First-principles data

Formula	Symmetry	System	Theory	Mean atomic volume [A^3/atom]	measured
NbMoPt6	P4/mmm, tetragonal	biaxial ε∥ = -0.5%, (001) plane	PET-OMat-S (machine-learned potential)	15.8	-
LiH	Fm-3m, cubic	-	WC	8.0	volume 8.16 Å³/atom (diffraction)
GeSiC	I-4m2, tetragonal	biaxial ε∥ = +3%, (001) plane	r²SCAN	14.5	-
LuAgS2	I41md, tetragonal	at a pressure of 3 GPa	HSE06	20.5	-
La4SbTe3	Cmmm, orthorhombic	-	HSE06	34.0	-
ferberite (FeWO4)	P2/c, monoclinic	biaxial ε∥ = +1.5%, (001) plane	PBEsol	11.0	unstrained FeWO4 (P2/c): volume 11.25 Å³/atom (diffraction)
Mg3Cd2ZnTe6	P-4m2	+1.5% uniaxial strain along [001]	HSE06	33.5	-
BaIrPtSe6	P312	-	PBEsol	28.1	-
Fe10CoNi	P-1	-	r²SCAN	11.6	-
Hf3SSeTe4	P3m1, trigonal	at a pressure of 2 GPa	rev-vdW-DF2	26.2	-
Cd2InVAs4	I-4, tetragonal	biaxial ε∥ = +1.5%, (001) plane	PBEsol	26.0	-
La3Pt2CuIn3	P-62m, hexagonal	-	GAM	25.1	-
C8H4N2	P21/c, monoclinic	at a pressure of 4.5 GPa	rVV10	9.1	C8H4N2 (P21/c) at ambient pressure: volume 11.77 Å³/atom (293 K, diffraction)
Sr3Sc2ZrO9	P-3m1	-	MACE-MPA-0 (machine-learned potential)	14.3	-
TaPt6Sn	P4/mmm	-4.5% biaxial strain in the (001) plane	PBEsol	15.2	-
La4Pb3	R-3, rhombohedral	-	PBEsol	32.9	La4Pb3 (I-43d): volume 33.81 Å³/atom (diffraction)